θ-TaN, uniaxial strain ∥ [0001]: +3%
functional: GGA-PBE
average volume per atom: 11.2 A^3/atom
experiment: unstrained TaN (P-6m2): volume 10.78 Å³/atom (diffraction)

Ag
functional: AM05
average volume per atom: 16.6 A^3/atom
experiment: volume 17.06 Å³/atom (diffraction)

W7Nb [No. 200]
functional: PET-OMAD-S (machine-learned potential)
average volume per atom: 16.2 A^3/atom

rutile MgF2
functional: PBEsol+D3
average volume per atom: 11.1 A^3/atom
experiment: volume 10.73 Å³/atom (diffraction)